First-principles data

Within r2SCAN, hexagonal WSi (P-6m2, No. 187) is found to have a calculated band gap of 0.00 eV.
Within SCAN, Cu3Au-type ZrIr3 is found to have a calculated band gap of 0.00 eV.
Within PBE0, B1 calcium monotelluride is found to have a calculated band gap of 2.90 eV. Experimentally, it has an optical gap of 4.1 eV.
B2 PdCu (Pm-3m, No. 221) was studied in PBE, where its mean Fermi velocity equals 3.983 10⁵ m/s, its Drude plasma energy (mean over directions) equals 5.662 eV and its resistivity times mean free path, ρλ (mean over directions) equals 10.32 10⁻¹⁶ Ω m².
Within PBEsol, beta-mercury(II) sulfide is found to have a volume of 25.5 Å³ per atom. When it is measured, the volume is 25.05 Å³/atom (diffraction).
Within PBEsol, HfSiC2 (R3m) (+2% uniaxial strain along [0001]) (remark: doubtful) is found to have a hole mass (harmonic mean over directions) of 1.153 m_e.
cubic MoV2 (Fd-3m, No. 227) (lattice parameters set to TaV2 values) was studied in r2SCAN, where its electron-phonon coupling constant λ equals 0.380 and its electrons' mean free path at 300 K equals 7.246 nm.
rock salt barium monotelluride (Fm-3m, No. 225) (+1.5% axial strain along [110] at fixed cross-section) was studied in MACE-MPA-0 (machine-learned potential), where its energy relative to the unstrained cell equals 1.664 meV/atom and its uniaxial stress, positive in tension equals 0.792 GPa.
face-centered cubic metallic silver ((001) in-plane biaxial strain of -1.5%) was studied in PBEsol (remark: doubtful: the k-mesh, or the interpolation on it, may be too coarse), where its density equals 10.84 g/cm³, its mean distance to the nearest neighbour equals 2.823 Å, its shortest distance from Ag to its first shell of neighbours equals 2.823 Å and its strain normal to the (001) plane equals 2.368 %. Measurements on unstrained Ag (Fm-3m) find a density of 10.5 g/cm³ (bulk).
Within PBE, fluorite-type barium difluoride (ε_[110] = +3%, uniaxial) is found to have a calculated band gap of 6.67 eV. Experiment gives unstrained BaF2 (Fm-3m) a band gap of 10.6 eV (probably a direct gap, at 298 K, by two-photon absorption).
Within r2SCAN, tetragonal lithium calcium germanate (I-42m, No. 121) ((001) in-plane biaxial strain of +3%) is found to have an energy relative to the unstrained cell of 9.598 meV/atom and a mean in-plane stress, positive in tension of 5.206 GPa.
rhombohedral NaNCO (R3m, No. 160) was studied in PBE, where its mean electron effective mass equals 0.66 electron masses.
Within rev-vdW-DF2, tetragonal Co2HfSi2 (I4/mmm, No. 139) is found to have a volume of 13.2 Å³ per atom.
cristobalite-type boron arsenate (I-4, No. 82) was studied in PET-OMAD-S (machine-learned potential), where its volume equals 11.6 Å³ per atom. Experimentally, it has a volume of 11.26 Å³/atom (diffraction).
Within PBEsol, MoSTe (F-43m) is found to have a density of 6.509 g/cm³, a mean distance to the nearest neighbour of 2.505 Å, a lattice constant a of 10.14 Å and a mean distance from the Mo site to its 3 nearest neighbours of 2.350 Å.
Within RPBE, cubic ZrLi (Pm-3m, No. 221) (lattice parameters set to ZrRu values) is found to have a calculated band gap of 0.00 eV.